Simulation summary

With HSE06@PBE, we obtain for hexagonal LaCl3 (P6_3/m) (+2.4% (0001) biaxial strain) a calculated band gap of 6.38 eV. When unstrained LaCl3 (P63/m) is measured, the band gap is 7.0 eV.
Calculations on magnesium zinc oxide (Mg7ZnO8) (P2/m) with revPBE+D3(BJ) yield a calculated band gap of 3.67 eV.
With PW91, we obtain for gallium aluminum oxide (GaAlO3) (Cm) (+1.6% (001) biaxial strain) a calculated band gap of 2.84 eV. In experiments on GaAlO3 (alloy, R-3c), the band gap is 6.45 eV (film, XPS energy-loss onset).
Calculations on WMoSe2Te2 (P-6m2) (-1.5% (0001) biaxial strain) with HSE yield a calculated band gap of 0.93 eV.